TiCoZn (Cmcm) by HSE06 → formation energy per atom -0.08 eV/atom
TiIrPtNi (Pmmm) by HSE06 (remark: doubtful: the cells may be in different spin or electronic states, so their differences needn't come from the stated change) → density of states within about 0.2 eV of the Fermi energy 0.541 states/eV per atom, G_VRH 135.5 GPa, Hill-averaged Young's modulus 348.0 GPa
Sr2TlInBrCl5 (P1) by PBEsol (remark: doubtful) → electron effective mass m* 0.91 m0
VMo (P4/mmm), 3:3 superlattice by HSE06 → density of states within about 0.4 eV of the Fermi energy 0.657 states/eV per atom
La2RhC (Immm) by optB88-vdW → formation energy per atom -0.34 eV/atom
La3YO (Pm-3m) by HSE06 → bulk modulus B 53 GPa
skippenite (Bi2Se2Te) (R-3m), (0001) biaxial strain, ε = +1.5% by rVV10 → mean atomic volume 32.3 Å3/atom; vs experiment: unstrained Bi2Se2Te (R-3m): volume = 29.43 Å³/atom (diffraction)
ZrFe4Co (R3m) by EAM (force field) → mean atomic volume 12.6 Å3/atom
ScTa2Ga4 (I4/mmm) by PBEsol → mean atomic volume 16.8 Å3/atom
Cu2SiTe3 (Imm2) by OFR2 (remark: doubtful: it includes the strain energy of another functional's geometry) → formation energy per atom -0.08 eV/atom
AuGeSiP3 (Cm), using the AgGeSiP3 cell parameters by optB88-vdW → computed band gap 0.00 eV
CdCuGe2P4 (I-4) by PBEsol → formation energy per atom -0.05 eV/atom
SnGe2Si7 (R3m) by HSE06 (remark: doubtful: it includes the strain energy of another functional's geometry) → formation energy per atom 0.07 eV/atom
BaMg2O3 (Immm), under 8 GPa by r2SCAN → computed band gap 3.73 eV
AlRh (I4_1/amd), using the AlCu cell parameters by HISS → density of states within about 0.2 eV of the Fermi energy 0.512 states/eV per atom, Fermi velocity averaged over the Fermi surface 5.440 10⁵ m/s
La2CuGaAl6 (P4mm) by PBEsol → formation energy per atom -0.46 eV/atom
InGaSe3 (P6_3/mmc) by r2SCAN → mean atomic volume 24.9 Å3/atom
Ag3VSe4 (P-43m) by PET-MAD-S 1.6+D3(BJ) (machine-learned potential) (remark: without LO-TO splitting) → highest optical phonon frequency at Γ 310 1/cm
MgIn2Se2Te2 (C2) by TASK (remark: doubtful) → hole effective mass (harmonic mean over directions) 0.401 m0
YAsO2S (P3m1) by TASK → electron effective mass m* 0.68 m0
Mg2AgInSe4 (I-42m), -0.75% biaxial strain in the (100) plane by PBEsol → wavenumber of the lowest-lying optical phonon at the Brillouin zone centre (negative if imaginary) 41.52 1/cm
SrAgZnSi2 (I-4m2) by PBEsol → density of states within about 0.2 eV of the Fermi energy 0.232 states/eV per atom, G_VRH 52.65 GPa, Hill-averaged Young's modulus 129.4 GPa, C11 145.0 GPa, C12 32.41 GPa, C13 52.56 GPa
Li2PdGa (F-43m) by HISS → computed band gap 0.00 eV
NaCd2GaO4 (I-42m) by RPA@r2SCAN → formation energy per atom -1.64 eV/atom
Mg3Al2O6 (R3m) by r2SCAN+D3(BJ)-ATM → computed band gap 4.47 eV
LiHfRhGe (F-43m) by HSE06 → computed minimum direct energy gap 2.513 eV, hole effective mass (harmonic mean over directions) 0.512 m0
Cs3NaMoWO8 (P3m1) by PBEsol → mean atomic volume 20.1 Å3/atom
Cd5ZnS2Te4 (P3m1) by HSE06 → mean atomic volume 30.8 Å3/atom
GdNbO4 (I4_1/amd), using the GdVO4 cell parameters by PBEsol → wavenumber of the lowest-lying optical phonon at the Brillouin zone centre (negative if imaginary) -93.55 1/cm
V5Mo3 (Cmmm) by MS0 → density of states within about 0.2 eV of the Fermi energy 1.075 states/eV per atom
Tl2SnZn2Te4 (C2/m) by PBEsol → wavenumber of the lowest-lying optical phonon at the Brillouin zone centre (negative if imaginary) 31.16 1/cm
RbPbIrH6 (P3m1) by PET-OMAD-S (machine-learned potential) → G_VRH 19.70 GPa, Hill-averaged Young's modulus 46.92 GPa, C11 63.43 GPa, C12 23.73 GPa, C13 12.20 GPa, C33 28.06 GPa